formula; space group; case; experiment; method; remark; result
paraguanajuatite (bismuth selenide); -; -; optical gap = 0.29 eV (295 K, onset of interband absorption in infrared transmittance); r2SCAN+D4; -; "calculated largest E_g near the Fermi energy 0.665 eV; calculated highest occupied to lowest unoccupied eigenvalue gap 0.665 eV"
monoclinic AgS2; Cc; neutral point defect Vac_S (site 4 of 4), 36-atom supercell; -; SCAN0; -; "calculated largest E_g near the Fermi energy 2.981 eV; calculated highest occupied to lowest unoccupied eigenvalue gap 2.981 eV"
Ge11Si; Pm; Al substituting for Si, 1 in 4; -; r2SCAN; -; "calculated largest E_g near the Fermi energy 0.391 eV; calculated highest occupied to lowest unoccupied eigenvalue gap 0.000 eV"
CaGeO3 perovskite; Pnma; Sn substituting for Ge, 1 in 8; -; PBEsol+D3(BJ); -; "calculated largest E_g near the Fermi energy 2.203 eV; calculated highest occupied to lowest unoccupied eigenvalue gap 2.203 eV"
monoclinic ordered In0.5Ga0.5S0.5Se0.5; P2/m; point defect Cd_In, 1 in every 8 substituted; -; HSE06; -; "calculated largest E_g near the Fermi energy 1.356 eV; calculated highest occupied to lowest unoccupied eigenvalue gap 0.000 eV"
orthorhombic CdZn2Te3; Cmc21; -; -; HSE06; -; "calculated largest E_g near the Fermi energy 1.980 eV; calculated highest occupied to lowest unoccupied eigenvalue gap 1.980 eV"
rhombohedral ordered In0.625Ga0.375P0.5As0.5; R3m; point defect Si_P (site 3 of 4), 1 in every 12 substituted; -; HSE06; -; "calculated largest E_g near the Fermi energy 0.607 eV; calculated highest occupied to lowest unoccupied eigenvalue gap 0.000 eV"
trigonal ordered In0.375Ga0.625Se; P3m1; neutral point defect Vac_Ga (site 3 of 5), 64-atom supercell; -; r2SCAN+D3(BJ); doubtful: the moment doesn't fit the electron count, so bands are partly filled on this k-mesh; "calculated largest E_g near the Fermi energy 0.688 eV; calculated highest occupied to lowest unoccupied eigenvalue gap 0.000 eV"
trigonal Sn4ZrS2Se8; P3m1; -; -; vdW-DF2; -; "calculated largest E_g near the Fermi energy 0.513 eV; calculated highest occupied to lowest unoccupied eigenvalue gap 0.513 eV"
rhombohedral CaTiF6 (calcium hexafluorotitanate); R-3; point defect Ta_Ti, 1 in every 4 substituted; -; DD-PBE0; -; "calculated largest E_g near the Fermi energy 7.752 eV; calculated highest occupied to lowest unoccupied eigenvalue gap 2.445 eV; maximum local spin moment 0.808 Bohr magnetons"
CuSO4 (copper sulfate); -; point defect Cl_O (1-fold site) in a sheet, 1 in every 16 substituted; -; PBEsol+D3(BJ); not the ground state; "calculated largest E_g near the Fermi energy 2.390 eV; calculated highest occupied to lowest unoccupied eigenvalue gap 0.000 eV"
GaSe; P-6m2; Na substituting for Ga (site 1 of 2), 1 in 16; undoped GaSe (P-6m2): band gap = 2.0 eV (300 K); HISS; -; "calculated largest E_g near the Fermi energy 0.999 eV; calculated highest occupied to lowest unoccupied eigenvalue gap 0.999 eV"
tetragonal In2CuAsSe2; I-4m2; -; -; HSE06; -; "calculated largest E_g near the Fermi energy 0.526 eV; calculated highest occupied to lowest unoccupied eigenvalue gap 0.526 eV"
monoclinic ordered In0.5Ga0.5Se0.75Te0.25; Pm; neutral point defect Vac_Se (site 2 of 6), 32-atom supercell; -; r2SCAN+D3(BJ); -; "calculated largest E_g near the Fermi energy 0.495 eV; calculated highest occupied to lowest unoccupied eigenvalue gap 0.495 eV"
thortveitite (Sc2Si2O7); C2/m; Ir substituting for Sc, 1 in 6; -; DD-r2SCANH; -; "calculated largest E_g near the Fermi energy 5.718 eV; calculated highest occupied to lowest unoccupied eigenvalue gap 5.718 eV"
tetragonal Ga3B4P7; I-4m2; point defect Ge_Ga (site 2 of 2), dopant: Ge, 6.67%; -; PBEsol+D3(BJ); -; "calculated largest E_g near the Fermi energy 0.294 eV; calculated highest occupied to lowest unoccupied eigenvalue gap 0.000 eV"